First-principles data

1. Al<sub>2</sub>LuLaO<sub>6</sub> (R32, no. 155), biaxially strained by -1.2% in the (0001) plane: HSE06@PBE (remark: doubtful: the result may have an error that comes from the set-up or the analysis) calculated minimum direct band gap 7.303 eV
2. half-Heusler BiFeNb (F-43m, no. 216): BLYP wavenumber of the lowest-lying optical phonon at the Brillouin zone centre (negative if imaginary) 156.9 cm^-1
3. calcium hydride iodide (CaHI), two-dimensional structure, in the CaHBr lattice: r2SCAN+D3(BJ)-ATM+SOC calculated E<sub>g</sub> 3.77 eV
4. AlInAsP (Pmn2<sub>1</sub>, no. 31): DFT-PBEsol wavenumber of the lowest-lying optical phonon at the Brillouin zone centre (negative if imaginary) 61.44 cm^-1
5. Cd3PbS4 (Amm2): AM05 formation enthalpy -0.50 eV per atom
6. Ag<sub>2</sub>Li<sub>2</sub>SeTe (P4mm, no. 99): PBE+D3 (remark: without LO-TO splitting) highest Γ-point phonon frequency 310 cm^-1
7. rhombohedral antimony triselenide: revPBE+D3 polycrystalline shear modulus in the Voigt-Reuss-Hill approximation 21.93 GPa, VRH Young's modulus 53.74 GPa, single-crystal elastic constant C11 89.91 GPa, single-crystal elastic constant C12 23.43 GPa, single-crystal elastic constant C13 20.08 GPa, single-crystal elastic constant C33 29.76 GPa
8. ZrSi<sub>5</sub>N<sub>8</sub> (Pm, no. 6), biaxially strained by -0.8% in the (100) plane: GFN1-xTB (tight binding) E(ε) − E(0) 1.165 meV/atom, average in-plane stress (σ<sub>xx</sub> + σ<sub>yy</sub>)/2 (tensile > 0) -1.950 GPa
9. InBAsP (R3m, no. 160): PET-MAD-S 1.6 (machine-learned potential) polycrystalline shear modulus in the Voigt-Reuss-Hill approximation 37.61 GPa, VRH Young's modulus 96.65 GPa, single-crystal elastic constant C11 99.73 GPa, single-crystal elastic constant C12 37.45 GPa, single-crystal elastic constant C13 62.73 GPa, single-crystal elastic constant C33 207.2 GPa
10. TiGeO4 (Cmmm), +1.6% biaxial strain in the (001) plane: B3LYP calculated E<sub>g</sub> 3.10 eV
11. Sn<sub>3</sub>SiO<sub>8</sub> (R-3, no. 148), (0001) in-plane biaxial strain of +2.4%, no out-of-plane cell relaxation: DFT-PBEsol (remark: doubtful) static ε<sub>r</sub> 28.3
12. Al<sub>9</sub>Co<sub>2</sub> (P2<sub>1</sub>/c, no. 14): AM05 electronic DOS in a window of about ±0.4 eV centered on the Fermi energy 0.277 states/eV per atom
13. Nb<sub>2</sub>TaK<sub>3</sub>O<sub>9</sub> (P4mm, no. 99), [110] axis strained uniaxially by +1%: DFT-PBEsol mean atomic volume 12.8 Å3/atom
14. AlSc<sub>2</sub>InN<sub>4</sub> (P-4m2, no. 115), [100] axis strained uniaxially by -0.75%: DFT-PBE E(ε) − E(0) 0.377 meV/atom, uniaxial stress (tension positive) -1.110 GPa
15. rutile NbO2 (P42/mnm): DFT-PBEsol mean atomic volume 11.7 Å3/atom; vs experiment: NbO2 (I41/a): volume 11.68 Å³/atom (diffraction)
16. CuAl (P-6m2, no. 187): DFT (LDA) mean atomic volume 12.7 Å3/atom; vs experiment: CuAl (C2/m): volume 14.03 Å³/atom (diffraction)
17. AlIn<sub>4</sub>P<sub>3</sub>As<sub>2</sub> (R3m, no. 160), biaxially strained by -2.4% in the (0001) plane: DFT-PBE E(ε) − E(0) 12.72 meV/atom, average in-plane stress (σ<sub>xx</sub> + σ<sub>yy</sub>)/2 (tensile > 0) -3.301 GPa
18. CoBi2FeO6 (C2/m): DFT-PBEsol (remark: doubtful) total magnetic moment per atom 0.42 μB/atom
19. GeSiN<sub>2</sub>O (Cm, no. 8), biaxially strained by -1.5% in the (001) plane: DFT-PBEsol m<sub>e</sub>* 0.45 m_0
20. Co<sub>12</sub>HoMg<sub>16</sub> (I-43m, no. 217): DFT-PBE formation enthalpy 0.07 eV per atom
21. corundum-type In2O3 (R-3c): HSE06@PBE calculated E<sub>g</sub> 2.68 eV; vs experiment: optical gap 3.7 eV (corundum (α))
22. Ti<sub>2</sub>NiCoO<sub>6</sub> (R3, no. 146), [0001] axis strained uniaxially by +3.6%: DFT-PBEsol (remark: not the ground state) maximum site-projected spin moment 2.395 μ_B, E(ε) − E(0) 7.777 meV/atom, uniaxial stress (tension positive) 7.112 GPa
23. zincblende zinc sulphide (F-43m, no. 216): revPBE Hill-averaged Poisson ratio 0.285, longitudinal wave velocity of the polycrystalline aggregate 5.229 km s⁻¹, polycrystalline shear wave velocity 2.866 km s⁻¹, θ<sub>D</sub>^el 347.1 K; vs experiment: Poisson's ratio 0.29 (sphalerite, CVD material), longitudinal speed of sound 5.31 km/s (sphalerite, mean value for mineral), transverse speed of sound 2.776 km/s (295 K, Voigt-Reuss-Hill average of measured elastic constants), Debye temperature 346 K (from elastic constants, from measured elastic constants)
24. InAuCs<sub>2</sub>Cl<sub>6</sub> (Pmn2<sub>1</sub>, no. 31): PET-OMat-S (machine-learned potential) mean atomic volume 33.6 Å3/atom
25. Cu<sub>5</sub>Eu<sub>2</sub>Si<sub>8</sub> (P-3m1, no. 164): PBE+U maximum site-projected spin moment 6.710 μ_B
26. HfVSi<sub>2</sub> (Pmmm, no. 47): SCAN mean atomic volume 15.0 Å3/atom
27. h-boron nitride: rVV10 formation enthalpy -1.34 eV per atom; vs experiment: formation enthalpy -1.318 eV/atom (hexagonal, 298 K)
28. WRe (Cmmm): MACE-MPA-0 (machine-learned potential) polycrystalline shear modulus in the Voigt-Reuss-Hill approximation 114.3 GPa, VRH Young's modulus 307.5 GPa, Hill-averaged Poisson ratio 0.345, longitudinal wave velocity of the polycrystalline aggregate 4.922 km s⁻¹, polycrystalline shear wave velocity 2.393 km s⁻¹, θ<sub>D</sub>^el 321.8 K; vs experiment: W0.50Re0.50 (alloy, D8b (sigma), P42/mnm): Debye temperature 327 K (calorimetric, low-temperature limit)
29. cubic scandium nitride, biaxially strained by +1% in the (001) plane: DFT-HSE06 calculated E<sub>g</sub> 0.90 eV; vs experiment: unstrained ScN (Fm-3m): band gap 0.9 eV
30. Ga<sub>3</sub>PAs<sub>2</sub> (Cm, no. 8), ordered variant in Cm: DFT-PBEsol energy relative to the Imm2 ordering 2.091 meV/atom
31. ZnHgS<sub>2</sub> (P2, no. 3): DFT-PBEsol m<sub>e</sub>* 0.13 m_0
32. Pd<sub>4</sub>Sr<sub>2</sub>As<sub>2</sub>SbP (P4mm, no. 99), biaxially strained by +2.4% in the (100) plane: PET-MAD-S 1.6 (machine-learned potential) E(ε) − E(0) 10.48 meV/atom, average in-plane stress (σ<sub>xx</sub> + σ<sub>yy</sub>)/2 (tensile > 0) 3.285 GPa